| formula | space group | system | method | remark | result | experiment |
|---|---|---|---|---|---|---|
| monoclinic TiBa<sub>2</sub>O<sub>4</sub> | - | Fe at the Ti position (Fe<sub>Ti</sub>), 1 in 4 | DD-PBE0 | - | calculated largest energy gap near the Fermi level 3.478 eV; calculated energy gap between occupied and unoccupied states 3.478 eV; net spin magnetic moment per cell 4 Bohr magnetons; largest local magnetic moment (spin contribution) 3.112 Bohr magnetons | - |
| orthorhombic PbAg<sub>2</sub>GeS<sub>4</sub> | #40 | - | TM | - | calculated largest energy gap near the Fermi level 1.513 eV; calculated energy gap between occupied and unoccupied states 1.513 eV | band gap = 1.68 eV (orthorhombic) |
| Fr4ClBr3 | Pm-3m | Se substituting for Br, 1 in 12 | HSE | - | calculated largest energy gap near the Fermi level 2.271 eV; calculated energy gap between occupied and unoccupied states 1.509 eV; net spin magnetic moment per cell 1 Bohr magnetons | - |
| orthorhombic SnZrSe<sub>4</sub> | #36 | Bi at the Zr position (Bi<sub>Zr</sub>), 1 in 6 | r2SCAN+D3(BJ) | - | calculated largest energy gap near the Fermi level 0.589 eV; calculated energy gap between occupied and unoccupied states 0.000 eV | - |
| Rh2O3(II)-type Al<sub>2</sub>O<sub>3</sub> | - | vanadium at the Al position, 12.5% V | GGA-PBEsol | doubtful | calculated largest energy gap near the Fermi level 2.598 eV | undoped Al2O3 (sapphire, R-3c): band gap = 9.0 eV |
| monoclinic NaHClBr | #8 | - | HSE | - | calculated largest energy gap near the Fermi level 5.936 eV; calculated energy gap between occupied and unoccupied states 5.936 eV | - |
| In2Al2N3P | Pm | neutral P vacancy (next to 1 Al and 3 In), 32-atom cell | r²SCAN | - | calculated largest energy gap near the Fermi level 0.453 eV; calculated energy gap between occupied and unoccupied states 0.000 eV | - |
| orthorhombic RbH<sub>3</sub>O<sub>2</sub> | #36 | - | DD-r2SCANH | - | calculated largest energy gap near the Fermi level 8.461 eV; calculated energy gap between occupied and unoccupied states 8.461 eV | - |
| Bi2O2Te | I4/mmm | Lu substituting for Bi, 1 in 10 | HSE | - | calculated largest energy gap near the Fermi level 0.582 eV; calculated energy gap between occupied and unoccupied states 0.582 eV | - |
| ScSb3Se4Te2 | - | sheet | GGA-PBEsol | - | calculated largest energy gap near the Fermi level 0.772 eV; calculated energy gap between occupied and unoccupied states 0.772 eV | - |
| coesite (SiO<sub>2</sub>) | - | - | HSE12s | - | calculated largest energy gap near the Fermi level 8.184 eV; calculated energy gap between occupied and unoccupied states 8.184 eV | SiO2 (amorphous, fused silica): band gap = 9.0 eV (298 K) |
| geikielite (TiMgO<sub>3</sub>) | - | Ru at the Ti position (Ru<sub>Ti</sub>), 1 in 14 | r2SCAN0 | doubtful | calculated largest energy gap near the Fermi level 3.370 eV | undoped TiMgO3 (R-3): band gap = 3.7 eV (298 K) |
| thortveitite-type In<sub>2</sub>Ge<sub>2</sub>O<sub>7</sub> | #12 | Pt at the Ge position (Pt<sub>Ge</sub>), 1 in 6 | HSE | - | calculated largest energy gap near the Fermi level 2.344 eV; calculated energy gap between occupied and unoccupied states 2.344 eV | undoped In2Ge2O7 (C2/m): band gap = 4.43 eV |
| tetragonal K<sub>2</sub>Ca<sub>2</sub>SbBi | #99 | neutral Sb-on-Bi antisite (Sb<sub>Bi</sub>), 24-atom cell | HSE | - | calculated largest energy gap near the Fermi level 1.822 eV; calculated energy gap between occupied and unoccupied states 1.822 eV | - |
| monoclinic ordered PbSe<sub>0.5</sub>Te<sub>0.5</sub> | #12 | - | HSE | doubtful: the cells may differ in a second way, such as a distortion that only some of them made, so their differences needn't come from the stated change | calculated largest energy gap near the Fermi level 0.992 eV | PbSe0.5Te0.5 (alloy, Fm-3m): band gap = 0.3 eV (300 K, optical gap) |
| monoclinic Ag<sub>2</sub>SiS<sub>3</sub> | #14 | Zn at the Ag position (Zn<sub>Ag</sub>) (3-fold site), 1 in 8 | HSE | - | calculated largest energy gap near the Fermi level 2.248 eV; calculated energy gap between occupied and unoccupied states 0.000 eV | - |
| In5GaSb6 | Cm | As substituting for Sb (site 4 of 6), 1 in 18 | revPBE0 | - | calculated largest energy gap near the Fermi level 0.516 eV; calculated energy gap between occupied and unoccupied states 0.516 eV | - |
| rhombohedral RhNiF<sub>6</sub> | #148 | neutral interstitial F (F<sub>i</sub>), 32-atom cell | HSE | doubtful | calculated largest energy gap near the Fermi level 1.898 eV | - |
| orthorhombic ordered PbSe<sub>0.75</sub>Te<sub>0.25</sub> | #44 | - | HSE | - | calculated largest energy gap near the Fermi level 0.493 eV; calculated energy gap between occupied and unoccupied states 0.493 eV | - |
| orthorhombic AlGa<sub>3</sub>P<sub>2</sub>As<sub>2</sub> | #42 | S at the P position (S<sub>P</sub>), 1 in 8 | HSE | - | calculated largest energy gap near the Fermi level 1.761 eV; calculated energy gap between occupied and unoccupied states 0.000 eV | - |
| ScZnRhO4 | Imma | - | r2SCAN+rVV10 | - | calculated largest energy gap near the Fermi level 1.143 eV; calculated energy gap between occupied and unoccupied states 1.143 eV | - |
| monoclinic HgCu<sub>2</sub>GeS<sub>3</sub>Se | #8 | I at the Se position (I<sub>Se</sub>), 1 in 4 | HSE | - | calculated largest energy gap near the Fermi level 0.734 eV; calculated energy gap between occupied and unoccupied states 0.000 eV | - |
| orthorhombic V<sub>3</sub>SrO<sub>7</sub> | #59 | - | DD-r2SCANH | - | calculated largest energy gap near the Fermi level 4.168 eV; calculated energy gap between occupied and unoccupied states 4.168 eV; largest local magnetic moment (spin contribution) 1.046 Bohr magnetons | - |
| Mg3MoO6 | R-3 | neutral H interstitial, 40-atom cell | DFT-LDA | - | calculated largest energy gap near the Fermi level 2.644 eV; calculated energy gap between occupied and unoccupied states 0.000 eV | - |
| monoclinic SnNiCu<sub>2</sub>O<sub>4</sub> | #10 | Mg at the Cu position (Mg<sub>Cu</sub>) (site 1 of 2), 1 in 8 | BEEF-vdW | doubtful: the moment doesn't fit the electron count, so bands are partly filled on this k-mesh | calculated largest energy gap near the Fermi level 0.280 eV; calculated energy gap between occupied and unoccupied states 0.000 eV | - |
| monoclinic CrNaSi<sub>2</sub>O<sub>6</sub> | #15 | neutral Na monovacancy (V<sub>Na</sub>), 40-atom cell | DD-r2SCANH | - | calculated largest energy gap near the Fermi level 4.602 eV; net spin magnetic moment per cell 11 Bohr magnetons; largest local magnetic moment (spin contribution) 2.596 Bohr magnetons | - |
| triclinic TaInOBr<sub>4</sub> | #1 | - | optB88-vdW | - | calculated largest energy gap near the Fermi level 0.859 eV; calculated energy gap between occupied and unoccupied states 0.859 eV | - |
| monoclinic InBi<sub>2</sub>S<sub>4</sub>Cl | #12 | - | HSE | - | calculated largest energy gap near the Fermi level 2.435 eV; calculated energy gap between occupied and unoccupied states 2.435 eV | - |
| orthorhombic WBa<sub>2</sub>O<sub>5</sub> | #62 | Ru at the W position (Ru<sub>W</sub>), 1 in 4 | r²SCAN | - | calculated largest energy gap near the Fermi level 1.080 eV; calculated energy gap between occupied and unoccupied states 0.387 eV | undoped WBa2O5 (Pnma): band gap = 3.9 eV (powder, UV-vis diffuse reflectance) |
| orthorhombic Ga<sub>5</sub>InP<sub>6</sub> | #25 | neutral P monovacancy (V<sub>P</sub>) (site 1 of 4), 24-atom cell | r2SCAN0 | - | calculated largest energy gap near the Fermi level 0.506 eV; calculated energy gap between occupied and unoccupied states 0.000 eV | - |
| tetragonal Mo<sub>2</sub>AgLaO<sub>8</sub> | #82 | - | DFT-LDA | - | calculated largest energy gap near the Fermi level 2.386 eV; calculated energy gap between occupied and unoccupied states 2.386 eV | - |
| trigonal PdLi<sub>2</sub>Br<sub>6</sub> | #162 | neutral Li-on-Br antisite (Li<sub>Br</sub>), 27-atom cell | HSE06+D3(BJ) | doubtful | calculated largest energy gap near the Fermi level 1.206 eV | - |